With GGA-PBE, we obtain for the titanium silicide Ti2Si [R-3m] a mean density of states in a window of roughly ±0.2 eV centred on EF of 0.534 states/eV per atom, a Voigt–Reuss–Hill shear modulus of 33.34 GPa, an isotropic Young's modulus in the Voigt–Reuss–Hill (VRH) scheme of 90.11 GPa, a C11 of 113.7 GPa, a C12 of 90.34 GPa and a C13 of 88.40 GPa.
With r2SCAN meta-GGA, we obtain for the niobium molybdenum carbide Nb3Mo3C4 [P4mm] (+1.6% biaxial strain in the (001) plane) a lattice parameter along the a axis of 3.183 angstrom, a lattice constant c of 12.41 angstrom, a calculated density of 8.113 g/cm^3, a ⟨dNN⟩ of 2.089 angstrom, a min. Nb–1NN distance of 2.105 angstrom and a longest Nb–neighbour distance in the first coordination sphere of 2.252 angstrom.
With DFT-LDA, we obtain for BiSbS3 [Cm] a cell volume per atom of 23.3 A^3/atom.
Calculations on rocksalt ZrN [Fm-3m] with GGA-PBEsol yield a mean density of states in a window of roughly ±0.2 eV centred on EF of 0.323 states/eV per atom, a mean Fermi speed of 10.44 10⁵ m/s, a Voigt–Reuss–Hill shear modulus of 158.8 GPa, an isotropic Young's modulus in the Voigt–Reuss–Hill (VRH) scheme of 398.4 GPa, a C11 of 583.8 GPa and a C12 of 113.3 GPa. Experimentally, it has a shear modulus of 160 GPa, a Young's modulus of 510 GPa (fcc), a C11 of 471 GPa (rock salt) and a C12 of 88 GPa (295 K, neutron scattering).
With GGA-PBE, we obtain for the titanium cobalt silicide TiCoSi [P-62m] (-1% uniaxial strain along [1-100]) a strain averaged over the two transverse directions of 0.286 %.
Calculations on Sn4HfS8Se2 [P3m1] with HSE06@PBE yield a calculated electronic band gap of 1.36 eV.
Calculations on PtAu intermetallic [Pm-3m] with PW91 yield a cell volume per atom of 16.8 A^3/atom.
With GGA-PBE, we obtain for Cs4P3Br3 [Cm] (remark: doubtful) a hole eff. mass (directional harmonic avg.) of 6.293 m₀.
Calculations on ZrSi2O6 [C222] (-4.5% biaxial strain in the (100) plane) with rigid-ion Morse (force field) yield a ΔE vs. the undeformed cell of 29.90 meV/atom and a ⟨σ∥⟩ (tension positive) of -5.723 GPa.
With MACE-MPA-0 (machine-learned potential), we obtain for FeCoNi2 intermetallic [Pmma] a bulk modulus B of 191 GPa.
With GGA-PBE, we obtain for beta-tin Ge [I41/amd] a calculated density of 6.266 g/cm^3, a ⟨dNN⟩ of 2.692 angstrom, a lattice parameter along the a axis of 5.191 angstrom, a lattice constant c of 2.857 angstrom and an average distance from the Ge site to its 6 nearest neighbors of 2.747 angstrom. As measured, Ge (phase not stated) has a density of 5.34 g/cm³ (single crystal, 73 K).
With GGA-PBEsol, we obtain for AlBAs2 [I212121] (-1% uniaxial strain along [001]) an average electron effective mass of 0.34 m₀.
Calculations on the titanium vanadium oxide TiV3O8 [Pmm2] with PW91 yield a net spin moment of 0.25 Bohr magnetons per atom.
With SevenNet-0 (machine-learned potential), we obtain for the lanthanum ruthenium silicide LaRu3Si2 [P6/mmm] (started as P63/m) an enthalpy of formation of -0.68 eV per atom.
Calculations on the cadmium zinc sulfide CdZnS2 [P3m1] (P3m1 order with 38% unlike pairs) with DFT-LDA yield a cell volume per atom of 21.6 A^3/atom.
With RPBE, we obtain for TaW2N3 [P-6m2] a mean density of states in a window of roughly ±0.2 eV centred on EF of 0.402 states/eV per atom.
Calculations on the bismuth vanadium oxide BiVO4 [Cmmm] with SevenNet-l3i5 (machine-learned potential) (remark: without LO-TO splitting) yield a highest Γ-point phonon frequency of 541 cm^-1. When BiVO4 (monoclinic fergusonite-type (scheelite-derived), C2/c) is measured, the highest zone-centre phonon is 830 cm⁻¹ (single crystal, 300 K, Raman spectroscopy).
With DFT-LDA, we obtain for CoSn [Pm-3m] a C12 of 142.3 GPa, a C44 of 31.92 GPa, a maximum local spin moment of 0.445 μB, a Poisson's ratio (Hill) of 0.421, a polycrystalline longitudinal sound velocity of 4.334 km/s and a polycrystalline transverse sound velocity of 1.600 km/s.
Calculations on HfSeN2S [I-4m2] with GGA-PBE yield a mean density of states in a window of roughly ±0.2 eV centred on EF of 0.544 states/eV per atom.
Calculations on the sodium silver iron oxide NaAgFe2O3 [P212121] with PBE+U yield a lattice parameter along the a axis of 6.287 angstrom, a lattice constant b of 6.451 angstrom and a lattice constant c of 9.429 angstrom.
With GGA-PBE, we obtain for BiCs3SbCl9 [P3m1] a hole eff. mass (directional harmonic avg.) of 1.332 m₀.
Calculations on the thallium gallium antimonide TlGaSb2 [P-4m2] with revPBE yield a cell volume per atom of 35.1 A^3/atom.
Calculations on HfZrCN [P3m1] (-2.4% uniaxial strain along [1-100]) with PET-OMat-S (machine-learned potential) yield a cell volume per atom of 12.2 A^3/atom.
Calculations on the cesium manganese iodide CsMnI3 [P63/mmc] (+2% biaxial strain in the (0001) plane) with GGA-PBE yield a net spin moment of 0.00 Bohr magnetons per atom.
Calculations on GeSiO4 [Cmmm] (+1% uniaxial strain along [001]) with GGA-PBEsol yield a lowest optical-branch frequency at the BZ center (negative for an imaginary mode) of 178.3 cm^-1.
With DFT-LDA, we obtain for the indium telluride InTe [R3m] (on the lattice of InSe) (remark: without LO-TO splitting) a highest Γ-point phonon frequency of 246 cm^-1.
With TPSS, we obtain for the tin germanide Sn3Ge [P3m1] a calculated electronic band gap of 0.00 eV.
Calculations on the silver tantalum oxide Ag2Ta8O21 [C2/m] with SevenNet-l3i5 (machine-learned potential) yield a Voigt–Reuss–Hill shear modulus of 65.65 GPa, an isotropic Young's modulus in the Voigt–Reuss–Hill (VRH) scheme of 179.6 GPa, a Poisson's ratio (Hill) of 0.368, a polycrystalline longitudinal sound velocity of 5.850 km/s, a polycrystalline transverse sound velocity of 2.675 km/s and a Debye characteristic temperature from elastic data of 395.7 K.
With DFT-LDA, we obtain for TaNbW2Se8 [Pmm2] a calculated electronic band gap of 0.00 eV.
Calculations on SrGa2 intermetallic [P6/mmm] (-4.5% uniaxial strain along [1-100]) with r2SCAN meta-GGA yield a lowest optical-branch frequency at the BZ center (negative for an imaginary mode) of 73.39 cm^-1.
With r2SCAN meta-GGA, we obtain for MnFe2PtNi8 intermetallic [P4mm] a calculated electronic band gap of 0.00 eV.
With GFN1-xTB (tight binding), we obtain for the ruthenium platinum nickel silicide RuPtNi6Si8 [Pm] (remark: doubtful: it relaxed to a cell whose proportions differ from the given one's by over 8%) a cell volume per atom of 14.3 A^3/atom.